suolunite (Ca2Si2O5(OH)2·H2O) (Fdd2) was studied in the RPA on the volume (on r²SCAN's orbitals), where its RPA atomic volume equals 10.34 Å³/atom. As measured, Ca2Si2O5(OH)2·H2O (Fdd2) has a volume of 10.29 Å³/atom (diffraction).
Within the RPA on the volume (on r²SCAN's orbitals), LiAsTeO6 (R3) is found to have a RPA atomic volume of 9.80 Å³/atom.
švenekite (CaH4As2O8) was studied in the RPA on the volume (on r²SCAN's orbitals), where its RPA atomic volume equals 10.79 Å³/atom. Experiment gives it a volume of 10.99 Å³/atom (diffraction).
Al5Sb3Te3 (Pmm2) was studied in the RPA on the volume (on r²SCAN's orbitals), where its RPA atomic volume equals 30.64 Å³/atom.
Within the RPA on the volume (on r²SCAN's orbitals), beta-Be(OH)2 is found to have a RPA atomic volume of 7.50 Å³/atom. As measured, it has a volume of 7.38 Å³/atom (diffraction).
ThMg2Si2 (P-3m1) was studied in the RPA on the volume (on r²SCAN's orbitals), where its RPA atomic volume equals 23.39 Å³/atom.
SiPN3 (Cc) was studied in the RPA on the volume (on r²SCAN's orbitals), where its RPA atomic volume equals 11.19 Å³/atom.
Within the RPA on the volume (on r²SCAN's orbitals), Fe3Al (Fm-3m) is found to have a RPA atomic volume of 12.49 Å³/atom.